DFT results

ordered Si$_{0.5}$Ge$_{0.4}$Sn$_{0.1}$ [Imm2, #44] (-2.4% uniaxial strain along [001]) was studied in DFT-HSE06, where its lattice parameter a equals 4.007 Å, its cell parameter along the b axis equals 4.013 Å, its c equals 27.57 Å, its density ρ equals 4.119 g/cc, its avg. NN distance r$_{NN}$ equals 2.413 Å and its distance from silicon to the closest atom in its first coordination shell equals 2.374 Å.
Ba$_{3}$SiO [Pm-3m, #221] was studied in DFT-r2SCAN, where its lattice parameter a equals 5.362 Å, its density ρ equals 4.914 g/cc and its avg. NN distance r$_{NN}$ equals 2.903 Å.
ordered PtS$_{0.2}$Se$_{1.6}$Te$_{0.2}$ [P3m1, #156] (+1.5% biaxial strain in the (0001) plane) was studied in r2SCAN+D3(BJ), where its lattice parameter a equals 3.801 Å, its c equals 25.07 Å, its density ρ equals 9.357 g/cc, its avg. NN distance r$_{NN}$ equals 2.530 Å, its distance from platinum to the closest atom in its first coordination shell equals 2.465 Å and its d$_{max}$ from Pt to its first coordination shell equals 2.622 Å.
Within DFT-r2SCAN, Zn$_{7}$S$_{3}$Te$_{4}$ [R3m, #160] is found to have a lattice parameter a of 4.115 Å, a c of 70.41 Å, a density ρ of 5.136 g/cc and an avg. NN distance r$_{NN}$ of 2.456 Å.
Within DFT-PBEsol, ordered FeIn$_{0.5}$Ga$_{1.5}$Se$_{4}$ [C2, #5] (no spin) is found to have a lattice parameter a of 7.695 Å, a cell parameter along the b axis of 11.18 Å, a c of 7.703 Å, a density ρ of 5.348 g/cc and an avg. NN distance r$_{NN}$ of 2.333 Å.
Within DFT-PBEsol, Ti$_{4}$NbCo$_{5}$ [P4/mmm, #123] (at 8 GPa) is found to have a lattice parameter a of 2.847 Å, a c of 15.19 Å, a density ρ of 7.808 g/cc, an avg. NN distance r$_{NN}$ of 2.488 Å, a distance from titanium to the closest atom in its first coordination shell of 2.423 Å and a d$_{max}$ from Ti to its first coordination shell of 2.978 Å.
LaLuAl2O6 [R32] was studied in DFT-r2SCAN, where its lattice parameter a equals 5.303 Å, its c equals 12.86 Å, its density ρ equals 7.378 g/cc and its avg. NN distance r$_{NN}$ equals 1.980 Å.
Al2SSe2 [Cc] (-0.5% uniaxial strain along [001]) was studied in DFT-HSE06, where its lattice parameter a equals 11.67 Å, its cell parameter along the b axis equals 6.653 Å, its c equals 7.314 Å, its density ρ equals 3.327 g/cc, its avg. NN distance r$_{NN}$ equals 2.277 Å and its distance from aluminum to the closest atom in its first coordination shell equals 2.181 Å.
Within DFT-r2SCAN, ZrNi$_{2}$Ge [P6$_{3}$/mmc, #194] (+0.8% biaxial strain in the (0001) plane) is found to have a lattice parameter a of 4.061 Å, a c of 8.056 Å, a density ρ of 8.116 g/cc, an avg. NN distance r$_{NN}$ of 2.506 Å, a distance from nickel to the closest atom in its first coordination shell of 2.442 Å and a d$_{max}$ from Ni to its first coordination shell of 2.713 Å.
ordered Mn$_{8}$Si$_{0.5}$Ge$_{0.5}$ [C2/m, #12] was studied in DFT-r2SCAN, where its lattice parameter a equals 8.203 Å, its cell parameter along the b axis equals 7.422 Å, its c equals 6.992 Å, its density ρ equals 8.448 g/cc, its avg. NN distance r$_{NN}$ equals 2.366 Å and its angle β between the conventional lattice vectors a and c equals 115.2 degrees.
Within DFT-r2SCAN, Ti$_{2}$Zr$_{2}$O [P4/mmm, #123] is found to have a lattice parameter a of 4.522 Å, a c of 4.081 Å, a density ρ of 5.854 g/cc, an avg. NN distance r$_{NN}$ of 2.330 Å, a distance from zirconium to the closest atom in its first coordination shell of 2.261 Å and a d$_{max}$ from Zr to its first coordination shell of 2.261 Å.
ordered InTa$_{0.5}$Nb$_{0.5}$O$_{4}$ [P2, #3] (+1.2% biaxial strain in the (010) plane) was studied in DFT-PBEsol, where its lattice parameter a equals 4.903 Å, its cell parameter along the b axis equals 5.731 Å, its c equals 5.220 Å, its density ρ equals 7.149 g/cc, its avg. NN distance r$_{NN}$ equals 1.967 Å and its distance from tantalum to the closest atom in its first coordination shell equals 1.907 Å.
MoRu$_{6}$ [C2/m, #12] was studied in DFT-r2SCAN, where its lattice parameter a equals 8.554 Å, its cell parameter along the b axis equals 3.807 Å, its c equals 6.035 Å, its density ρ equals 11.99 g/cc, its avg. NN distance r$_{NN}$ equals 2.675 Å and its angle β between the conventional lattice vectors a and c equals 98.09 degrees.
ordered Sn$_{0.75}$Si$_{0.75}$Ge$_{0.5}$C [P3m1, #156] was studied in r2SCAN+rVV10, where its lattice parameter a equals 3.359 Å, its c equals 20.53 Å, its density ρ equals 5.244 g/cc, its avg. NN distance r$_{NN}$ equals 2.065 Å, its distance from tin to the closest atom in its first coordination shell equals 2.087 Å and its d$_{max}$ from Sn to its first coordination shell equals 2.263 Å.
Cu$_{4}$AuSn [C2, #5] was studied in DFT-r2SCAN, where its lattice parameter a equals 8.060 Å, its cell parameter along the b axis equals 4.741 Å, its c equals 5.250 Å, its density ρ equals 11.10 g/cc, its avg. NN distance r$_{NN}$ equals 2.626 Å and its angle β between the conventional lattice vectors a and c equals 121.8 degrees.
C$_{12}$H$_{12}$S$_{4}$ [P2$_{1}$/c, #14] was studied in r2SCAN+D3(BJ), where its lattice parameter a equals 6.280 Å, its cell parameter along the b axis equals 14.01 Å, its c equals 12.79 Å, its density ρ equals 1.684 g/cc, its avg. NN distance r$_{NN}$ equals 1.238 Å and its angle β between the conventional lattice vectors a and c equals 94.28 degrees.
Within DFT-r2SCAN, Sn4Ge2S3Te3 [P2/m] is found to have a lattice parameter a of 7.388 Å, a cell parameter along the b axis of 4.198 Å, a c of 10.58 Å, a density ρ of 5.562 g/cc, an avg. NN distance r$_{NN}$ of 2.824 Å and an angle β between the conventional lattice vectors a and c of 90.78 degrees.
Within r2SCAN+rVV10, GeSbTe$_{3}$ [R3m, #160] (+1.5% biaxial strain in the (0001) plane) is found to have a lattice parameter a of 4.158 Å, a c of 30.81 Å, a density ρ of 6.231 g/cc, an avg. NN distance r$_{NN}$ of 2.943 Å, a distance from germanium to the closest atom in its first coordination shell of 2.816 Å and a d$_{max}$ from Ge to its first coordination shell of 3.135 Å.
Within DFT-r2SCAN, CuWO$_{3}$F$_{2}$ [P2$_{1}$/m, #11] is found to have a lattice parameter a of 3.702 Å, a cell parameter along the b axis of 9.601 Å, a c of 5.230 Å, a density ρ of 6.205 g/cc, an avg. NN distance r$_{NN}$ of 1.852 Å and an angle β between the conventional lattice vectors a and c of 106.3 degrees. When it is measured, a = 5.223, b = 9.599, c = 3.67 Å (cell quoted from ICSD 60759, on the paper's own axes).
Bi6O8S [R-3] (at 10 GPa) was studied in DFT-PBEsol, where its lattice parameter a equals 6.471 Å, its c equals 18.81 Å, its density ρ equals 10.33 g/cc, its avg. NN distance r$_{NN}$ equals 2.217 Å, its distance from bismuth to the closest atom in its first coordination shell equals 2.145 Å and its d$_{max}$ from Bi to its first coordination shell equals 2.418 Å.
Pt3Se [Cmcm] (at 4 GPa) was studied in DFT-r2SCAN, where its lattice parameter a equals 8.868 Å, its cell parameter along the b axis equals 5.335 Å, its c equals 5.578 Å, its density ρ equals 16.72 g/cc, its avg. NN distance r$_{NN}$ equals 2.494 Å and its distance from selenium to the closest atom in its first coordination shell equals 2.460 Å.
Sc$_{3}$AlTe$_{6}$ [R-3, #148] was studied in DFT-r2SCAN, where its lattice parameter a equals 7.147 Å, its c equals 19.82 Å, its density ρ equals 5.269 g/cc and its avg. NN distance r$_{NN}$ equals 2.847 Å.
NaAlSiO$_{4}$ [I-4, #82] (I-4 order with 100% unlike pairs) was studied in DFT-HSE06, where its lattice parameter a equals 5.005 Å, its c equals 7.521 Å, its density ρ equals 2.504 g/cc and its avg. NN distance r$_{NN}$ equals 1.753 Å. As measured, NaAlSiO4 (nepheline, P63) has a density of 2.62 g/cm³.
HfZrSTeSe2 [Pm] (-1.5% biaxial strain in the (100) plane) was studied in r2SCAN+D3(BJ), where its lattice parameter a equals 6.404 Å, its cell parameter along the b axis equals 3.729 Å, its c equals 6.463 Å, its density ρ equals 6.320 g/cc, its avg. NN distance r$_{NN}$ equals 2.625 Å and its distance from tellurium to the closest atom in its first coordination shell equals 2.877 Å.